Calculations on Sc4YInN6 (space group C2/m) with PET-MAD-S 1.6 (machine-learned potential) (remark: without LO-TO splitting) yield a highest Γ-point phonon frequency of 617 1/cm.
With AM05, we obtain for PbBaPI (space group Pmm2) (remark: without LO-TO splitting) a highest Γ-point phonon frequency of 259 1/cm.
Calculations on AlSbO₂Se₂ (space group Cmmm) with PW91 (remark: doubtful: it includes the strain energy of another functional's geometry) yield a heat of formation of -0.93 eV atom⁻¹.
Calculations on CdCl₂ (space group R3̄m) with rVV10 yield a lowest optical phonon frequency at Γ (imaginary shown as negative) of 126.2 1/cm.
With optB88-vdW, we obtain for PbSi₃C₃Sn (space group P3m1) (biaxially strained by +1.6% in the (0001) plane, cell otherwise fixed) (remark: doubtful: the k-mesh, or the interpolation on it, may be too coarse) an average DOS within approximately ±0.2 eV of the Fermi level of 0.218 states/eV per atom.
Calculations on AlBN2 (space group Amm2) (at 1 GPa) with HSE06 yield a calculated energy band gap of 3.84 eV.
Calculations on WNbO₄ (space group Pmn2₁) with PBE yield a lattice parameter a of 2.800 Å, a b of 10.00 Å, a c-axis lattice parameter of 4.990 Å, a density ρ of 8.099 g/cm3, a mean distance to the closest neighbouring atom of 2.000 Å and a minimum distance from O to its nearest neighbors of 1.977 Å.
Measurements on unstrained InPd2Sr2 (C2/c) find a volume of 25.54 Å³/atom (diffraction). With PBEsol, we obtain for InPd₂Sr₂ (space group C2/c) (+1.6% strain applied along the [001] axis) a mean atomic volume of 25.0 A^3/atom.
With GW (G₀W₀@PBEsol), we obtain for ordered Hf₀.₇₅Zr₀.₂₅O₂ (space group P4̄m2) a calculated minimum vertical band gap of 6.235 eV.
Calculations on a nanosheet of GeSb₂SeTe₃ (+2% in-plane biaxial strain) with optB88-vdW yield a lowest optical phonon frequency at Γ (imaginary shown as negative) of 25.68 1/cm.
Calculations on HfNiGe2Si2 (space group C2) (at 5 GPa) with PET-OMat-S (machine-learned potential) yield a mean atomic volume of 15.0 A^3/atom.
With PET-MAD-S 1.6 (machine-learned potential), we obtain for AgLiH₂ (space group R3̄m) (remark: without LO-TO splitting) a highest Γ-point phonon frequency of 940 1/cm.